DFT results

crystal & space group & system & method & remark & result & experiment \\
\hline
YInAlN$_3$ & Imm2 & - & PET-OMAD-S (machine-learned potential) & - & average volume per atom 11.8 Å3/atom & - \\
SrHfMo$_2$P$_6$ & Pma2 & +1.5% biaxial strain in the (001) plane & PET-OMAD-S (machine-learned potential) & - & average volume per atom 17.6 Å3/atom & - \\
B3NAs2 & Imm2 & - & DFT-r2SCAN & - & average volume per atom 10.8 Å3/atom & - \\
RhCoAl$_2$ & P4/mmm & - & DFT-r2SCAN & doubtful: it includes the strain energy of another functional's geometry & formation energy -0.87 eV atom⁻¹ & - \\
CaV2O6 & C2/m & at 6 GPa & DFT-PBE & without LO-TO splitting & maximum zone-center phonon frequency (no LO-TO splitting) 908 cm-1 & CaV2O6 (C2/m) at ambient pressure: highest zone-centre phonon 958 cm⁻¹ (powder, Raman spectroscopy) \\
tetragonal hafnium dioxide & - & +1.6% uniaxial strain along [100] & DFT (LDA) & - & theoretical band-gap energy 4.54 eV & unstrained HfO2 (P21/c): band gap 5.9 eV \\
Ba$_3$Ge$_2$ & P4$_3$2$_1$2 & - & DFT-PBEsol & - & softest optical mode frequency at q = 0 (negative if unstable) 29.01 cm-1 & - \\
wurtzite carborundum & - & - & DFT (LDA) & without LO-TO splitting & maximum zone-center phonon frequency (no LO-TO splitting) 851 cm-1 & SiC (3-layer polytype, F-43m): highest zone-centre phonon 795 cm⁻¹ (Raman) \\
rock-salt InSb & Fm-3m & - & DFT-r2SCAN & without LO-TO splitting & maximum zone-center phonon frequency (no LO-TO splitting) 100 cm-1 & InSb (F-43m): highest zone-centre phonon 179.5 cm⁻¹ (300 K, THz-TDS and far-FTIR reflectivity) \\
KLaTe$_2$ & R$\bar{3}$m & +1% uniaxial strain along [1-100] & revPBE & - & average volume per atom 41.3 Å3/atom & unstrained KLaTe2 (R-3m): volume 38.36 Å³/atom (diffraction) \\
orthorhombic lanthanum orthochromite & - & spins alternating (010) planes & r²SCAN+rVV10 & doubtful: it includes the strain energy of another functional's geometry & ΔE vs. ferromagnetic start -35.50 meV per Cr atom & - \\
2H-zinc monoselenide & - & +2% biaxial strain in the (0001) plane & DFT-PBEsol & - & a-axis lattice constant 4.054 Å; lattice parameter c 6.451 Å; crystal density 5.222 g/cm3; mean nearest-neighbour distance 2.449 Å; shortest Zn nearest-neighbour distance 2.449 Å; first-shell Zn bond distance (max.) 2.466 Å & unstrained ZnSe (P63mc): a = 4.003, c = 6.54 Å (single crystal); unstrained ZnSe (wurtzite, P63mc): density 5.26 g/cm³ (300 K) \\
CaPbO$_2$ & Pmma & - & DFT-PBEsol & without LO-TO splitting & maximum zone-center phonon frequency (no LO-TO splitting) 326 cm-1 & - \\
MnCo3PbGa3 & R3 & +1% biaxial strain in the (0001) plane & DFT-PBEsol & - & a-axis lattice constant 6.825 Å; lattice parameter c 8.306 Å; crystal density 9.635 g/cm3; mean nearest-neighbour distance 2.443 Å; shortest Pb nearest-neighbour distance 2.595 Å; first-shell Pb bond distance (max.) 3.142 Å & - \\
LaScAl$_2$O$_6$ & Imm2 & - & DFT-PBEsol & - & electron effective mass 1.55 m_e & - \\
ScSi$_2$VO$_8$ & I$\bar{4}$m2 & - & DFT-PBE & - & crystal density 3.825 g/cm3; mean nearest-neighbour distance 1.701 Å; a-axis lattice constant 6.418 Å; lattice parameter c 5.903 Å; mean bond length between the Sc site and its 8 nearest neighbours 2.182 Å & - \\
marcasite-type RuAs2 & Pnnm & - & DFT-PBE & - & harmonic average of the effective mass of holes over crystal directions 0.283 m_e & - \\
Ga$_2$TeSe & - & ultrathin sheet, +1% biaxial strain in its plane & DFT-r2SCAN & doubtful & ionisation energy 5.95 eV & - \\
InAlO$_3$ & Pm$\bar{3}$m & - & DFT-r2SCAN & - & N(E) within ~0.2 eV of E$_F$ 0.189 states/eV per atom & - \\
Ge$_4$SSe$_3$ & Pm & +3.6% uniaxial strain along [100], other dimensions held & rVV10 & without LO-TO splitting & maximum zone-center phonon frequency (no LO-TO splitting) 273 cm-1 & - \\
Zr$_2$NbN$_3$ & P$\bar{3}$m1 & +2% biaxial strain in the (0001) plane, other dimensions held & DFT-PBEsol & - & N(E) within ~0.2 eV of E$_F$ 0.387 states/eV per atom; avg. in-plane stress (+ = tension) 11.92 GPa & - \\
Sr$_5$Ta$_2$V$_2$O$_{15}$ & P$\bar{3}$m1 & - & DFT-r2SCAN & - & magnetization M 0.00 Bohr magnetons per atom & - \\
MgZn$_3$S$_4$ & R$\bar{3}$m & - & DFT-HSE06 & - & theoretical band-gap energy 1.35 eV & Zn0.75Mg0.25S (alloy, P63mc): band gap 3.95 eV (film, 300 K, optical transmission) \\
SnSiO$_4$ & Cmmm & - & PBE+D3(BJ) & - & average volume per atom 10.2 Å3/atom & - \\
NaAuO & Cmme & - & DFT-PBEsol & - & electron effective mass 0.87 m_e & - \\
wurtzite beryllium monoxide & P6$_3$mc & -1.5% uniaxial strain along [0001] & GW (G₀W₀@PBE) & - & theoretical band-gap energy 10.37 eV & unstrained BeO (P63mc): band gap 10.6 eV \\
lutetium(III) fluoride & P$\bar{3}$m1 & at 12 GPa & PBE+D3 & - & relative permittivity ε$_r$ (electronic contribution, averaged over directions) 2.441; n$_∞$ (orientational average) 1.562; Δn (n$_e$ − n$_o$) 0.010 & LuF3 (Pnma) at ambient pressure: electronic permittivity 2.453 (along c, 295 K, polarized infrared reflectance), refractive index 1.525 (at 589 nm, only one index listed) \\
IrNiSi4 & R-3m & - & MACE-MPA-0 (machine-learned potential) & - & average volume per atom 14.6 Å3/atom & - \\
Sn2GeSi & P3m1 & +1.5% biaxial strain in the (0001) plane, other dimensions held & LAK & - & strain energy E$_s$ 5.358 meV per atom; avg. in-plane stress (+ = tension) 1.926 GPa & - \\
HfVNb$_2$N$_4$ & P2/m & +1.6% biaxial strain in the (100) plane & DFT (LDA) & - & average volume per atom 10.2 Å3/atom & - \\
VNbS4 & P21/c & - & HSE06+D3(BJ) & - & magnetization M 0.33 Bohr magnetons per atom & - \\
molybdenum monophosphide & P$\bar{6}$m2 & - & LDA+SOC & - & theoretical band-gap energy 0.00 eV & band gap 0 eV (a metal, no gap) \\